FeAg2 (space group Pnma) | r²SCAN (remark: doubtful: it includes the strain energy of another functional's geometry) | formation energy 0.28 eV/atom
orthorhombic MgAgZn2S4 (space group Ama2) | r²SCAN | theoretical band gap 0.00 eV
tetragonal barium titanium oxide, +2.4% [110] uniaxial strain | LDA | energy relative to the unstrained cell 6.277 meV/atom | uniaxial stress, positive in tension 6.816 GPa
orthorhombic NiCo2Sn2 (space group Pmma), same cell size and shape as NiCo2Ge2 | GGA-PBEsol | density of states within about 0.2 eV of the Fermi level 0.667 states/eV per atom | spin polarisation near the Fermi level -0.57 % | largest spin moment on one atom 0.170 μB
Cs2Rb2AgAuP2 (space group C2), +2.4% shear strain between [010] and [100] | HSE | mean distance to the nearest neighbour 3.001 Å | shortest distance from P to its first shell of neighbours 2.405 Å | longest distance from P to its first shell of neighbours 2.452 Å
tetragonal Ti4Mn3Fe (space group I4/mmm), I4/mmm-ordered, unlike-pair fraction 50% | optB88-vdW | theoretical band gap 0.00 eV
triclinic C18H12Br4 (space group P-1), under an applied pressure of 6 GPa | rVV10 (remark: without LO-TO splitting) | highest zone-center phonon 3173 cm-1
Ti5WRu4 (space group P4/mmm), on the lattice of V5WRu4 | r²SCAN | density of states within about 0.2 eV of the Fermi level 0.449 states/eV per atom | shear modulus (Hill average) 130.0 GPa | Young's modulus (Hill average) 341.8 GPa | elastic constant C11 511.3 GPa | elastic constant C12 218.8 GPa | elastic constant C13 194.9 GPa
L12 UIn3 | HSE | density of states within about 0.4 eV of the Fermi level 0.311 states/eV per atom | largest spin moment on one atom 2.574 μB [measured: ordered moment 1 μB (AuCu3 type, for U, neutron diffraction or Mössbauer)]
monoclinic Mg3Y4Co2 (space group P2/m), +0.75% [100] uniaxial strain | SevenNet-0 (machine-learned potential) | energy relative to the unstrained cell 0.178 meV/atom | uniaxial stress, positive in tension 0.305 GPa
tetragonal V2MoGe2 (space group P4/mbm), ε_biax = -1% in the (110) plane | HSE | volume 14.0 Å³/atom
LaLiIn5 (space group P4/mmm) | GGA-PBEsol | lowest optical phonon at the zone centre (negative if imaginary) 57.32 cm⁻¹
rhombohedral LiF2H (space group R-3m), ε_biax = +4.5% in the (11-20) plane | GGA-PBEsol | volume 9.0 Å³/atom
orthorhombic Au2In (space group Pnma), same cell size and shape as Pd2In | r²SCAN | mean distance to the nearest neighbour 2.765 Å | mean distance from the Au site to its 12 nearest neighbours 2.869 Å
triclinic C38H52N2Se2 (space group P-1) | HSE06+D3 | density 1.404 g/cm³ | mean distance to the nearest neighbour 1.137 Å | lattice constant a 5.857 Å | lattice constant b 11.59 Å | lattice constant c 12.37 Å | mean distance from the Se site to its 2 nearest neighbours 1.872 Å
tetragonal Zr5Zn (space group P4/mmm) | GGA-PBEsol | density of states within about 0.2 eV of the Fermi level 1.178 states/eV per atom | shear modulus (Hill average) 32.87 GPa | Young's modulus (Hill average) 88.86 GPa | elastic constant C11 143.8 GPa | elastic constant C12 57.95 GPa | elastic constant C13 93.25 GPa
orthorhombic Y3InS6 (space group Cmc2_1), -1.5% [100] uniaxial strain | r²SCAN | hole mass (harmonic mean over directions) 0.644 m_e | energy relative to the unstrained cell 2.085 meV/atom | uniaxial stress, positive in tension -1.838 GPa
B20 iron monosilicide, under an applied pressure of 4 GPa | GGA-PBEsol (remark: doubtful: the gap is so narrow that the bands may be crossed or inverted) | theoretical band gap 0.12 eV [measured: FeSi (ε, B20, P213) at ambient pressure: band gap 0.06 eV]
trigonal zinc(II) sulfide (ZnS) (space group P3m1), ε_biax = -0.8% in the (11-20) plane | PET-OMAD-S (machine-learned potential) | energy relative to the unstrained cell 1.048 meV/atom | mean in-plane stress, positive in tension -1.097 GPa
trigonal CaMn2Sb2 (space group P-3m1) | GGA-PBEsol (remark: not the ground state) | density of states within about 0.2 eV of the Fermi level 1.104 states/eV per atom | spin polarisation near the Fermi level -39.44 % | largest spin moment on one atom 2.955 μB [measured: ordered moment 2.8 μB (trigonal CaAl2Si2-type, for Mn, neutron diffraction)]
Mo2IrCo5 (space group Amm2) | PBEsol+DMFT | largest lasting moment of a d shell in the paramagnet 0.368 μB | largest instantaneous moment of a d shell 1.772 μB | mass enhancement of the quasiparticles 1.557
tetragonal V4N3 (space group I4/mmm) | PET-MAD-S 1.6 (machine-learned potential) | volume 9.3 Å³/atom
monoclinic Re2MoTe6 (space group C2/m), same cell size and shape as Ta2MoTe6 | vdW-DF2 | density of states within about 0.2 eV of the Fermi level 1.031 states/eV per atom
NiAg2Cu4 (space group R3m) | EAM (force field) | shear modulus (Hill average) 29.63 GPa | Young's modulus (Hill average) 81.96 GPa | elastic constant C11 153.4 GPa | elastic constant C12 89.27 GPa | elastic constant C13 89.63 GPa | elastic constant C33 224.3 GPa